Computed values

We ran LDA on CdTi$_2$C (R3m, No. 160) and found that its density of electronic states g(E) within roughly 0.2 eV on either side of the Fermi level is 0.653 states/eV per atom and its mean Fermi velocity ⟨v$_F$⟩ is 2.843 10⁵ m/s. When tantalum(V) nitride (Cmcm, No. 63) is calculated with MS-B86bl, the formation energy per atom is -0.9 eV per atom. When it is measured, the formation enthalpy is -849.8 kJ/mol, or -1.101 eV/atom (powder, high-temperature oxide melt drop solution calorimetry).